Computed values

formula & space group & case & functional & remark & result & measured \\
\hline
orthorhombic RbKS3 & Cmc21 & - & GGA-PBEsol & - & hole effective mass (harmonic mean over directions) 2.518 m₀ & - \\
tetragonal La2Mn2O3Se2 & I4/mmm & uniaxially strained by -3% along [100] & GGA-PBEsol & - & largest local spin magnetic moment μ_spin 3.576 μB; strain energy 6.834 meV atom⁻¹; applied uniaxial stress (σ > 0 for tension) -4.297 GPa & unstrained La2Mn2O3Se2 (tetragonal layered, I4/mmm): ordered moment = 4.5 μB (for Mn, neutron powder diffraction) \\
Ba3ZrTi2O9 & P4/mmm & +3% shear strain between [100] and [001] & GGA-PBEsol & - & strain energy 4.018 meV atom⁻¹; shear stress τ 3.215 GPa & - \\
YInTe2Cl2 & - & sheet & HSE06@PBE & doubtful & valence band maximum below the vacuum level 6.2 eV & - \\
NiPt & Pm-3m & - & LAK & - & mean density of states in a window of roughly ±0.2 eV centred on EF 1.415 states/eV per atom; average Fermi velocity 3.704 10⁵ m/s & - \\
WMo6 & R-3 & -2% biaxial strain in the (0001) plane & MACE-MPA-0 (machine-learned potential) & - & strain energy 17.42 meV atom⁻¹; mean in-plane stress σ∥ (positive = tensile) -9.354 GPa & - \\
PbSiGe2 & P3m1 & +2% biaxial strain in the (0001) plane & GGA-PBE & - & mean density of states in a window of roughly ±0.2 eV centred on EF 0.170 states/eV per atom & - \\
monoclinic Ti2PdNiSi4 & Pm & under 4.5 GPa & GGA-PBE & - & mean density of states in a window of roughly ±0.2 eV centred on EF 0.428 states/eV per atom & - \\
orthorhombic Sn2S3Se & Ima2 & (001)-plane biaxial strain: -0.5% & HSE06@PBE & - & theoretical bandgap 1.5 eV & - \\
hexagonal aluminum (Al) & P6/mmm & - & EAM (force field) & - & energy relative to the face-centred cubic (fcc) structure 128.4 meV atom⁻¹ & - \\
monoclinic Pt2Ni2SiGe3 & Pm & - & MACE-MPA-0 (machine-learned potential) & - & VRH shear modulus G 51.16 GPa; VRH Young's modulus 136.2 GPa & - \\
CdSb & Pmmm & - & PET-OMat-S (machine-learned potential) & doubtful: it relaxed to a cell whose proportions differ from the given one's by over 8% & mean atomic volume 27 Å3/atom & CdSb (Pbca): volume = 28.46 Å³/atom (diffraction) \\
orthorhombic NaFeAsO4 & Pnma & - & GGA-PBE & not the ground state & mean atomic volume 13 Å3/atom & - \\
orthorhombic strontium stannate (SrSnO3) & Cmmm & constrained to the SrTiO3 lattice & GGA-PBEsol & - & average electron effective mass 0.25 m₀ & - \\
trigonal SnZr2WS8 & P3m1 & - & rev-vdW-DF2 & - & mean atomic volume 21 Å3/atom & - \\
orthorhombic HfTiV2O8 & Cmm2 & (010) in-plane biaxial strain of +2%, no out-of-plane cell relaxation & r²SCAN & - & magnetic moment 0.2 μ_B/atom & - \\
wurtzite indium phosphide & P63mc & - & r²SCAN & - & elastic modulus C33 135.6 GPa; elastic modulus C44 28.52 GPa & - \\
monoclinic Ti2HfMoC4 & P2/m & uniaxially strained by +3.6% along [001] & GGA-PBE & - & unit cell dimension a 5.375 Å; b-axis length 3.103 Å; unit-cell parameter c 5.611 Å; density 7.895 g/cm3; average nearest-neighbor distance ⟨dNN⟩ 2.201 Å; shortest Mo–neighbor distance in the first coordination shell 2.210 Å & - \\
orthorhombic Ti2ZrO6 & Immm & constrained to the Hf2ZrO6 lattice & mBJ & - & theoretical direct gap Eg,dir 2.518 eV & - \\
lead bromide (PbBr2) & - & 2D sheet & PET-OMAD-S (machine-learned potential) & - & average in-plane Young's modulus of the sheet 12.57 N/m & - \\
Al4P2AsSb & Pmm2 & - & r²SCAN & - & average electron effective mass 0.27 m₀ & - \\
baddeleyite-type hafnium oxide & - & - & MACE-MPA-0 (machine-learned potential) & - & mean atomic volume 12 Å3/atom & volume = 11.53 Å³/atom (diffraction) \\
monoclinic CrPtS4 & P2/m & uniaxially strained by +0.75% along [001] & rev-vdW-DF2 & - & theoretical bandgap 0.0 eV & - \\
orthorhombic Ti3MoAl8 & Amm2 & uniaxially strained by +0.75% along [100] & GGA-PBEsol & - & mean atomic volume 15 Å3/atom & - \\
monoclinic BiAlS3 & P21/m & - & PBE0@PBE & - & theoretical direct gap Eg,dir 2.777 eV & - \\
tetragonal Pb2HfTiO6 & P4/mmm & - & GGA-PBEsol & - & unit cell dimension a 4.040 Å; unit-cell parameter c 7.991 Å; density 9.379 g/cm3; average nearest-neighbor distance ⟨dNN⟩ 2.137 Å; minimum distance from Pb to any other atom 2.771 Å & - \\
trigonal TiMo2PtS8 & P3m1 & (0001)-plane biaxial strain: +2% & LDA & - & mean density of states in a window of roughly ±0.4 eV centred on EF 0.326 states/eV per atom & - \\
monoclinic BaNi4Sb6 & C2/c & - & GGA-PBE & - & mean atomic volume 22 Å3/atom & - \\
monoclinic In4PSb2As & Pm & - & GGA-PBEsol & - & mean atomic volume 31 Å3/atom & - \\
tetragonal YSi2NbO8 & I-4 & - & GGA-PBEsol & - & unit cell dimension a 4.736 Å; unit-cell parameter c 10.60 Å; density 5.112 g/cm3; average nearest-neighbor distance ⟨dNN⟩ 1.746 Å & - \\
Fe2Si & P63/mmc & - & GGA-PBEsol & - & magnetic moment 1.0 μ_B/atom & - \\
InGaAlSb3 & P3m1 & - & r2SCAN+D3(BJ) & - & elastic modulus C44 22.82 GPa; VRH Poisson's ratio 0.271; estimated Vickers hardness (empirical correlation) 4.260 GPa; longitudinal sound speed in the polycrystalline material 4.147 km s⁻¹; transverse acoustic velocity vT in polycrystalline form 2.323 km s⁻¹; ΘD (elastic) 246.3 K & - \\